{"formula": "rhombohedral Ga5PAs4", "sg": "R3m", "case": "+0.5% biaxial strain in the (0001) plane", "measured": "unstrained Ga5PAs4 (alloy, F-43m): band gap 1.62 eV (300 K)", "xc": "HSE03", "calculated minimum direct band gap [eV]": 1.341}